formula	symmetry	system	method	remark	result	observed
N-Nb2O5	C2/m	-	PBEsol	-	electron band mass 0.64 m0	Nb2O5 (α): electron mass 4 m_e (oxygen-deficient, n-type, Seebeck effect)
La6InSn2	No. 189	-	r²SCAN	-	electronic density of states near the Fermi level (within about 0.2 eV) 1.228 states/eV per atom	-
Ga7As3Bi4	R3m	-	PBEsol	-	volume 28 Å³/atom	-
CaCoNiSi2	I-4m2	-	HSE06	-	calculated E_gap 0.0 eV	-
In5Ga3P4As4	No. 8	biaxial ε_∥ = +0.5%, (010) plane	r²SCAN	-	strain energy 0.516 meV/atom; average in-plane stress (tensile positive) 0.708 GPa	-
LaBiCu2O4	No. 164	-	HSE06	-	calculated direct gap E_g,dir 3.241 eV; G_VRH 26.53 GPa; VRH Young's modulus 73.21 GPa; elastic constant C11 155.1 GPa; elastic constant C12 67.63 GPa; elastic constant C13 71.68 GPa	-
NaSr3Pd	No. 107	-	HSE06	-	electronic density of states near the Fermi level (within about 0.2 eV) 0.706 states/eV per atom; G_VRH 7.58 GPa; VRH Young's modulus 19.23 GPa; elastic constant C11 32.73 GPa; elastic constant C12 10.15 GPa; elastic constant C13 7.42 GPa	-
MnGaGe	No. 129	biaxial ε_∥ = +3.6%, (001) plane	rSCAN	-	net spin moment 1.0 μ_B/atom	unstrained MnGaGe (P4/nmm): saturation moment per atom 0.5533 μB (4.2 K, saturation magnetization)
zinc-blende ZnSe	-	shear strain of +1.2% between the [110] and [001] directions	HSE06	-	calculated E_gap 2.3 eV	unstrained ZnSe (F-43m): band gap 2.67 eV (300 K, direct)
HgSn2Se3	I4/mmm	-	SCAN	-	formation energy from the elements -0.3 eV/atom	-
Pb2HgS2Cl2	C2/m	-	r²SCAN	-	formation energy from the elements -0.8 eV/atom	-
Mo3RuIrPt	No. 38	at 12 GPa	PET-OMAD-S (machine-learned potential)	-	volume 14 Å³/atom	-
ZrSi5N8	No. 82	-	PBEsol	doubtful: the cell is unstable against strain in DFT	elastic constant C11 65.19 GPa; elastic constant C12 465.2 GPa; elastic constant C13 182.0 GPa; elastic constant C33 244.1 GPa; elastic constant C44 109.2 GPa	-
AmP	Fm-3m	-	r²SCAN	-	calculated E_gap 0.0 eV	-
Ir2Pt	P-3m1	-	PBEsol	-	elastic constant C13 215.8 GPa; elastic constant C33 603.6 GPa; elastic constant C44 157.1 GPa; ν_VRH 0.291; longitudinal wave speed c_L in a polycrystal 5.097 km s⁻¹; polycrystalline transverse sound velocity 2.768 km s⁻¹	-
Ta2Ni3PdAu2	No. 21	-	r²SCAN	-	calculated E_gap 0.0 eV	-